DFT results

We ran PET-MAD-S 1.6 (machine-learned potential) on CdHgSSe [R3m] (-1% biaxial strain in the (0001) plane) and found that its volume is 27.2 Å³/atom.
We ran GGA-PBEsol on germanium [Cmcm] and found that its volume is 25.0 Å³/atom. Measurements on Ge (Fd-3m) find a volume of 22.63 Å³/atom (298 K, diffraction).
We ran SevenNet-l3i5+D3(BJ) (machine-learned potential) on As2Te2Se [R3m] and found that its volume is 24.7 Å³/atom.
We ran GGA-PBEsol on WTiO5 [I4mm] (at 4 GPa) and found that its volume is 16.7 Å³/atom.
We ran MACE-MPA-0 (machine-learned potential) on TiCaO2S [P4/mmm] and found that its volume is 14.8 Å³/atom.
When AlNiCo [P3m1] (-0.75% biaxial strain in the (10-10) plane) is calculated with GGA-PBEsol, the volume is 11.3 Å³/atom.
When sodium ferrite [C2/m] (-1% biaxial strain in the (100) plane) is calculated with GGA-PBE, the volume is 10.7 Å³/atom. Measurements on unstrained NaFeO2 (Pna21) find a volume of 13.60 Å³/atom (diffraction).
When TaTiGeSi3 [C2] is calculated with GGA-PBE, the volume is 14.9 Å³/atom.
When SnSi3CGe3 [Amm2] (+2% uniaxial strain along [010]) is calculated with GGA-PBE, the volume is 19.3 Å³/atom.
We ran GGA-PBEsol on Y2GeSiO7 [Cm] and found that its volume is 13.5 Å³/atom.
We ran PBE+D3(BJ) on CrB-type calcium monosilicide and found that its volume is 22.8 Å³/atom. In the lab, it shows a volume of 24.22 Å³/atom (diffraction).
When ZrCe3O8 [C2/m] (at 5 GPa) is calculated with SevenNet-l3i5 (machine-learned potential), the volume is 12.7 Å³/atom.
We ran GGA-PBE on Ga2Tl2SeTe3 [Fmm2] and found that its volume is 31.3 Å³/atom.
When SnIn3Cu2 [Amm2] (at 3 GPa) is calculated with r²SCAN, the volume is 19.9 Å³/atom.
When VTiO4 [Pmn21] is calculated with PET-OMat-S (machine-learned potential), the volume is 16.8 Å³/atom.
When bismuth monobromide [C2/m] is calculated with r²SCAN+D3(BJ), the volume is 35.0 Å³/atom.